* CaSi, film with its surfaces parallel to the (001) planes, ~10 Å thick, outermost Ca replaced by Y: DFT-PBEsol work function φ 3.3 eV
* AuTi, film with its surfaces parallel to the (110) planes, ~7 Å thick, outermost Au replaced by Pt: DFT-PBE work function φ 4.1 eV
* Pb3S2Se (P-3m1): DFT-HSE06 calculated largest spacing between adjacent energy levels near the Fermi level 0.732 eV, calculated energy gap between occupied and unoccupied states 0.732 eV
* Al₄BSbAs₄ (Imm2, no. 44): SevenNet-0 (machine-learned potential) formation enthalpy -0.3 eV atom⁻¹
* rutile TiO₂ (P4₂/mnm, no. 136), vanadium atom occupying a Ti lattice site, 1-in-8 replacement: DFT-PBEsol (remark: doubtful) substitutional energy 2.4 eV
* TiYSi (P4/nmm, no. 129), neutral Ti-site vacancy (V_Ti), relative to the pure elements, supercell of 24 atoms: DFT-PBE formation energy E_f 2.6 eV
* NbSSe (R3m, no. 160), isolated sheet, 1-layer: PBE+D3(BJ) density of states within about 0.2 eV of the Fermi energy 0.905 states/eV per atom
* 2H-TaSe2 (P63/mmc), neutral O interstitial, 24-atom cell, Ta-rich: r2SCAN+D3(BJ) formation energy E_f -1.4 eV
* FeNi (C2/m, no. 12), (001) surface, film thickness 17.0 Å: DFT-PBEsol ⟨d_NN⟩ 2.401 Å, film thickness measured between the outermost atomic centers 15.65 Å, shortest interatomic distance d_min 2.369 Å
* CaPt5 (P6/mmm): DFT-PBEsol unit cell dimension a 5.310 Å, lattice constant c 4.377 Å [experiment: a = 5.322, c = 4.368 Å]
* CrLiPBr (P3m1, no. 156): HSEsol calculated energy band gap 1.3 eV
* Ni2GeSi (P21/m): DFT (LDA) (remark: doubtful: it includes the strain energy of another functional's geometry) formation enthalpy -0.5 eV atom⁻¹
* TlCu₂Te₂ (I4/mmm, no. 139), Ni atom occupying a Cu lattice site (Ni_Cu), dopant: Ni, 25%: DFT-r2SCAN density of states within about 0.4 eV of the Fermi energy 0.471 states/eV per atom
* Mn₂LaSi₂ (I4/mmm, no. 139), (101) surface, film thickness 11.1 Å: DFT (LDA) calculated energy band gap 0.0 eV
* PbSe, film with its surfaces parallel to the (001) planes, roughly 9 angstroms thick: revPBE ionisation energy 4.4 eV
* TaAlO₄ (C2/m, no. 12), (001) surface, film thickness 18.6 Å: PBE0@PBE calculated lowest direct band-gap energy E_dir 6.511 eV
* CrB-type NiB, (001) surface, film thickness 7.5 Å: DFT-PBEsol density of states within about 0.2 eV of the Fermi energy 0.372 states/eV per atom
* 1T-SnSe₂, isolated sheet, 3-layer slab: DFT (LDA) calculated lowest direct band-gap energy E_dir 0.846 eV [experiment: bulk SnSe2 (CdI2 type, P-3m1): smallest direct gap = 1.97 eV (single crystal, 77 K, allowed direct transitions, optical absorption edge)]
* Ta₃Hf₂C₅ (Immm, no. 71), (010) surface, film thickness 9.0 Å: DFT-PBEsol ⟨d_NN⟩ 2.166 Å, film thickness measured between the outermost atomic centers 6.871 Å, shortest interatomic distance d_min 2.041 Å
* BaNa₄K (P6̄m2, no. 187): PET-MAD-S 1.6 (machine-learned potential) formation enthalpy 0.0 eV atom⁻¹
* CuNiCo (P3m1, no. 156): DFT-PBEsol magnetic moment per atom 0.7 μB/atom
* In (I4/mmm, no. 139), (001) surface, film thickness 6.5 Å: DFT-PBE work function φ 4.1 eV [experiment: In (I4/mmm): work function = 4.12 eV]
* Mo₃W₂Nb (C2/m, no. 12), (100) surface, film thickness 19.0 Å: MACE-MPA-0 (machine-learned potential) surface energy σ 3.8 J/m^2
* SnC (Fm3̄m, no. 225): DFT (LDA) density of states within about 0.2 eV of the Fermi energy 0.423 states/eV per atom, mean Fermi velocity ⟨v_F⟩ 6.713 10⁵ m/s